monoclinic Mg3RbCsSiAs4 (P2, No. 3) (+1.5% shear, axes [010] and [100]) was studied in r2SCAN meta-GGA (remark: without LO-TO splitting), where its highest phonon wavenumber at q = 0 (without LO–TO splitting) equals 379 cm⁻¹. orthorhombic AgPt2Pd2La (Imm2, No. 44) (constrained to the SrPd2Pt2Ag lattice) was studied in DFT (PBEsol) (remark: without LO-TO splitting), where its highest phonon wavenumber at q = 0 (without LO–TO splitting) equals 264 cm⁻¹. Within r²SCAN+D3(BJ)-ATM, hexagonal copper aluminium disulphide (P63/mmc, No. 194) (remark: without LO-TO splitting) is found to have a highest phonon wavenumber at q = 0 (without LO–TO splitting) of 510 cm⁻¹. In experiments on CuAlS2 (I-42d), the highest zone-centre phonon is 446 cm⁻¹ (single crystal, 300 K, Raman scattering). La3P2S (P-3m1) was studied in HSE06 hybrid DFT (remark: without LO-TO splitting), where its highest phonon wavenumber at q = 0 (without LO–TO splitting) equals 275 cm⁻¹.